With GGA-PBEsol, we obtain for Fe5B2 in Cmmm a cell volume per atom of 9.3 Å³/atom.

With HSE, we obtain for α′-FeCo a cell volume per atom of 11.8 Å³/atom. As measured, it has a volume of 11.66 Å³/atom (diffraction).

Calculations on BaTiAs2 (barium titanium arsenide) in No. 194 with vdW-DF2 yield a cell volume per atom of 27.1 Å³/atom.

With MACE-MPA-0 (machine-learned potential), we obtain for ScAl2P6 (scandium aluminum phosphide) in No. 191 (remark: doubtful: it relaxed to a cell whose proportions differ from the given one's by over 8%) a min. optical phonon freq. at Γ (imag. as negative) of -147.0 cm^-1.